Computed values

With PBEsol+D3, we obtain for a 2D sheet of In₃GaSe₄ [P2₁/m, no. 11] (layer count 2) an electron affinity of 4.6 eV.
With PBE+D3(BJ), we obtain for a sheet of BiSbTe3 [C2/m] (2 layers) an electron affinity of 4.3 eV.
Calculations on α-cristobalite silicon(IV) oxide(100) surface (7.6 Å thick film) with HSE06@PBE yield an electron affinity of 2.0 eV. As measured, SiO2 (phase not stated) has an electron affinity of 0.9 eV.
With HSE06@PBE, we obtain for the (0001) facet of hexagonal diamond (carbon) (d_slab = 10.4 Å, hydrogen termination) an electron affinity of 0.7 eV.
Calculations on Cd₃Zn₂S₅(010) surface [Cm, no. 8] (6.0 Å thick film) with HSEsol yield an electron affinity of 3.7 eV.
With HSE06+D3(BJ), we obtain for the (11-20) surface of TlAlPAs [P3m1] (6.2 Å film) an electron affinity of 4.5 eV.
Calculations on ZrOSe(100) surface [P4/nmm, no. 129] (7.3 Å thick film) with r²SCAN yield an electron affinity of 3.9 eV.
With SCAN, we obtain for the (11-20) surface of CuPt-ordered Ga2PAs [R3m] (5.9 Å film) an electron affinity of 4.9 eV.
Calculations on a 2D sheet of SnPtS₄ [C2/m, no. 12] (layer count 2) with LDA yield an electron affinity of 5.1 eV.
Calculations on Ga₂AlAs₃(010) surface [Imm2, no. 44] (12.1 Å thick film) with r²SCAN yield an electron affinity of 4.2 eV.
With r²SCAN, we obtain for a slab cut parallel to the (110) plane of lithium aluminum tetrafluoride (LiAlF₄) (thickness of about 9 Å, with substitution of the outermost F by Br) an electron affinity of 2.4 eV.
Calculations on β-GaAlO₃(100) surface (5.9 Å thick film) with HSE06@PBE yield an electron affinity of 3.5 eV.
With rev-vdW-DF2, we obtain for a sheet of SiP [C2/m] (3 layers) an electron affinity of 4.3 eV.
With PBE0@PBE, we obtain for the (100) facet of N-melilite (Y₂Si₃N₄O₃) (11.4 Å thick film) an electron affinity of 2.2 eV.
Calculations on a (010) film of SrCaH4 (about 14 Å thick (on the ordered crystal's own axes), with F for the outermost H) with HSE06 yield an electron affinity of 1.0 eV.
Calculations on rock-salt rubidium hydride(110) surface (12.6 Å thick film) with TPSS yield an electron affinity of 0.7 eV.
With GGA-PBE, we obtain for RbBiO₂(001) surface [C2/c, no. 15] (12.6 Å thick film) an electron affinity of 2.2 eV.
With optB88-vdW, we obtain for the (0001) facet of lutetium(III) fluoride (LuF₃) [P-3c1, no. 165] (10.3 Å thick film) an electron affinity of 2.1 eV.
Calculations on a neutral Se vacancy (3-fold site) in a sheet of Sb4SSe2Te3 (20-atom cell) with LDA (remark: doubtful) yield an electron affinity of 4.4 eV.
With HSE06@PBE, we obtain for rock-salt thallium monobromide(110) surface (18.6 Å thick film) an electron affinity of 2.8 eV.
With GGA-PBE, we obtain for the (110) facet of boron nitride (BN) [F-43m, no. 216] (16.6 Å thick film) an electron affinity of 4.2 eV. In the lab, BN (cubic, F-43m) shows an electron affinity of -0.3 eV.
With GGA-PBEsol, we obtain for the (010) facet of bismuth selenide iodide (BiSeI) [Pnma, no. 62] (6.3 Å thick film) an electron affinity of 4.2 eV. In the lab, BiSeI (Pnma) shows an electron affinity of 4.1 eV (film, UPS ionisation energy minus the measured optical gap).
Calculations on Ga₃AlP₂As₂(11-20) surface [R3m, no. 160] (9.8 Å thick film) with HSE06+D3(BJ) yield an electron affinity of 4.2 eV.
With rSCAN, we obtain for InGaS₃(010) surface [Cc, no. 9] (6.7 Å thick film) an electron affinity of 4.7 eV.
With r²SCAN, we obtain for the (010) surface of Ta2O5 [Cmmm] (12.9 Å film) an electron affinity of 4.5 eV. As measured, Ta2O5 (phase not stated) has an electron affinity of 3.3 eV.
With HSEsol, we obtain for Mg₃ZnO₄(110) surface [P4/mmm, no. 123] (6.3 Å thick film) an electron affinity of 1.9 eV.
Calculations on GaAlN₂(110) surface [P4/mmm, no. 123] (10.3 Å thick film) with PBE0@PBE yield an electron affinity of 2.9 eV.
With LDA, we obtain for a 2D sheet of aluminium trichloride (AlCl₃) an electron affinity of 2.8 eV.
With GGA-PBEsol, we obtain for the (010) facet of copper germanium selenide (Cu₂GeSe₃) [Cc, no. 9] (17.6 Å thick film) an electron affinity of 4.8 eV.
With GGA-PBE, we obtain for a 2D sheet of Hf₄PtS₈Te₂ an electron affinity of 4.9 eV.
With HSE06, we obtain for Mg₂CdZnO₄(11-20) surface [R3m, no. 160] (4.7 Å thick film) an electron affinity of 3.7 eV.
With r²SCAN, we obtain for BaAg₂TiS₄(010) surface [I222, no. 23] (7.0 Å thick film) an electron affinity of 4.3 eV.